compound  symmetry  system  theory  remark  work function [eV]  experiment
AgNiCuAl  P4mm  (110) surface, 6.2 Å film  DFT (PBE)  -  4.37  -
half-Heusler MnPtSb  -  (1 1 0) surface, 4.4-Å-thick slab  DFT (r2SCAN)  -  4.49  -
Au3CuIn2  -  (110) surface slab, ≈8 Å thick, In → Sn substitution at the outermost In sites  DFT (LDA)  -  4.80  -
HfSnSe2Te2  Pm  two-dimensional (2D) nanosheet, 1 monolayer  DFT (LDA)  doubtful  5.18  -
LaB6  Pm-3m  (111) surface, 9.5 Å film  DFT (PBEsol)  -  4.15  work function 2.9 eV (single crystal, (111) face, thermionic and retarding methods)
pyrite-type PdSe2  -  (0 0 1) surface, 12.4-Å-thick slab  optB86b-vdW  -  5.05  PdSe2 (puckered pentagonal layered, Pbca): work function 4.88 eV (film, 20 layers, Kelvin probe force microscopy)
TiAl2  Cmmm  (0 1 0) surface, 18.2-Å-thick slab  DFT (r2SCAN)  -  4.33  -
ThBiSe  P4/nmm  (1 0 1) surface, 11.6-Å-thick slab  r2SCAN+rVV10  -  3.99  -
AuSn2  Fm-3m  (111) surface, 15.4 Å film  DFT (PBEsol)  -  4.12  -
YAuGe  P63mc  (11-20) surface, 6.7-Å-thick slab  DFT (PBE)  -  4.19  -
Ti4AgCu  P4/mmm  (1 1 0) surface, 4.1-Å-thick slab  DFT (r2SCAN)  -  3.93  -
FeNi2  I4/mmm  (1 1 0) surface, 5.3-Å-thick slab  DFT (PBE)  -  4.70  -
RuIr  P-6m2  (11-20) surface, 6.8-Å-thick slab  DFT (PBE)  -  4.70  -
CoNi2Si6  P-3m1  (10-10) surface, 9.8 Å film  DFT (PBEsol)  -  4.86  -
TiSSe  P3m1  two-dimensional (2D) nanosheet, 1 monolayer  DFT (LDA)  doubtful  5.67  -
rock-salt TiN  -  (1 1 0) surface, 7.4-Å-thick slab  PW91  -  2.77  TiN (Fm-3m): work function 3.75 eV